{"compound": "orthorhombic ordered YRe2Si0.5Ge0.5C", "space_group": "#38", "system": "ε_biax = +2.4% in the (001) plane", "method": "SevenNet-0 (machine-learned potential)", "energy relative to the unstrained cell [meV/atom]": 10.78, "mean in-plane stress, positive in tension [GPa]": 4.535}
{"compound": "tetragonal ordered Ga0.2Al0.8P", "space_group": "#119", "system": "ε_biax = -1% in the (001) plane", "method": "GFN1-xTB (tight binding)", "energy relative to the unstrained cell [meV/atom]": 1.403, "mean in-plane stress, positive in tension [GPa]": -1.063}
{"compound": "orthorhombic ordered AlP0.75As0.25", "space_group": "#38", "system": "constrained to the Ga4P3As lattice", "method": "HSE06@PBE", "calculated smallest direct gap [eV]": 2.173}
{"compound": "monoclinic Pt3PdSi4", "space_group": "#6", "system": "ε_biax = -2% in the (010) plane", "method": "MACE-MPA-0 (machine-learned potential)", "energy relative to the unstrained cell [meV/atom]": 8.631, "mean in-plane stress, positive in tension [GPa]": -4.593}
{"compound": "monoclinic LaYO3", "space_group": "#8", "system": "ε_biax = +2% in the (001) plane", "method": "LDA", "remark": "doubtful", "hole mass (harmonic mean over directions) [m_e]": 1.570}
{"compound": "rhombohedral TaAl5", "space_group": "#167", "method": "PBE", "volume [Å³ per atom]": 16.3}
{"compound": "tetragonal BaSr2Hf3O9", "space_group": "#123", "method": "MACE-MPA-0+D3(BJ) (machine-learned potential)", "shear modulus (Hill average) [GPa]": 101.2, "Young's modulus (Hill average) [GPa]": 252.7, "elastic constant C11 [GPa]": 337.7, "elastic constant C12 [GPa]": 84.25, "elastic constant C13 [GPa]": 82.35, "elastic constant C33 [GPa]": 336.8}
{"compound": "trigonal ScGe2SbTe5", "space_group": "#156", "method": "rev-vdW-DF2", "lattice constant a [Å]": 4.214, "lattice constant c [Å]": 17.06, "density [g/cm³]": 6.011, "mean distance to the nearest neighbour [Å]": 2.931}
{"compound": "tetragonal Hf2Zr3CN4", "space_group": "#107", "system": "under uniaxial strain of +2% in the [110] direction, other dimensions fixed", "method": "revTPSS", "calculated band gap [eV]": 0.00}
{"compound": "HfZrO4", "space_group": "Pc", "system": "-1.5% biaxial strain in the (001) plane", "method": "PBEsol", "calculated band gap [eV]": 3.99}
{"compound": "cubic Mg3GaC", "space_group": "#221", "method": "PBE", "volume [Å³ per atom]": 17.5}
{"compound": "monoclinic Cd3STe2", "space_group": "#8", "system": "+2.4% (001) biaxial strain, out-of-plane dimension fixed", "method": "HSE06@PBE", "calculated smallest direct gap [eV]": 0.824}
{"compound": "monoclinic ZnInGaTe4", "space_group": "#5", "system": "ε_biax = -1.5% in the (001) plane", "method": "r²SCAN", "longest distance from In to its first shell of neighbours [Å]": 2.803, "strain normal to the (001) plane [%]": 0.681}
{"compound": "NaSbTe2", "space_group": "R-3m", "method": "PET-OMat-S (machine-learned potential)", "volume [Å³ per atom]": 32.4}
{"compound": "cubic perovskite SrTiO3", "method": "r²SCAN", "volume [Å³ per atom]": 11.9, "experimental value": "volume = 11.85 Å³/atom (diffraction)"}
{"compound": "orthorhombic RuCoPtSi6", "space_group": "#44", "system": "ε_biax = -1% in the (100) plane", "method": "CHGNet 0.3.0 (machine-learned potential)", "remark": "doubtful: it relaxed to a cell whose proportions differ from the given one's by over 8%", "energy relative to the unstrained cell [meV/atom]": 1.255, "mean in-plane stress, positive in tension [GPa]": -1.176}